{"formula": "BaCs2Si4", "sg": "Ima2, #46", "xc": "r2SCAN+D4", "volume [Å³ per atom]": 35.1}
{"formula": "CaCu5-type Co5La", "sg": "P6/mmm, #191", "xc": "PBEsol", "volume [Å³ per atom]": 13.7, "observed": "volume 14.96 Å³/atom (diffraction)"}
{"formula": "Ti8CN7", "sg": "Cmmm", "case": "+1% biaxial strain in the (001) plane", "xc": "PBE", "volume [Å³ per atom]": 9.8}
{"formula": "In2Al4N3Sb3", "sg": "P3m1", "xc": "r2SCAN+rVV10", "volume [Å³ per atom]": 18.6}
{"formula": "Cs2SiF6", "sg": "Fm-3m", "case": "-1% uniaxial strain along [111]", "xc": "PBEsol", "volume [Å³ per atom]": 19.2, "observed": "unstrained Cs2SiF6 (Fm-3m): volume 19.52 Å³/atom (diffraction)"}
{"formula": "AlSb", "sg": "Pmmn, #59", "case": "+0.8% equibiaxial strain in (100)", "xc": "PBEsol", "volume [Å³ per atom]": 23.4, "observed": "unstrained AlSb (F-43m): volume 28.86 Å³/atom (diffraction)"}
{"formula": "TaZr", "sg": "P-3m1, #164", "xc": "PET-OMat-S (machine-learned potential)", "volume [Å³ per atom]": 20.7}
{"formula": "TiTaGeSi3", "sg": "C2", "xc": "PET-OMAD-S (machine-learned potential)", "volume [Å³ per atom]": 14.5}
{"formula": "CsAlO2", "sg": "Fd-3m", "xc": "CHGNet 0.3.0 (machine-learned potential)", "volume [Å³ per atom]": 17.3, "observed": "volume 16.60 Å³/atom (diffraction)"}
{"formula": "Ga2Ni3Ti3B", "sg": "Amm2, #38", "xc": "SevenNet-l3i5 (machine-learned potential)", "remark": "doubtful: it relaxed to a cell whose proportions differ from the given one's by over 8%", "volume [Å³ per atom]": 13.1}
{"formula": "pseudobrookite TiFe2O5", "xc": "rigid-ion Morse (force field)", "volume [Å³ per atom]": 11.1, "observed": "volume 11.32 Å³/atom (diffraction)"}
{"formula": "GeYSbS4", "sg": "I-4m2, #119", "case": "at 3 gigapascals", "xc": "PBEsol", "volume [Å³ per atom]": 21.6}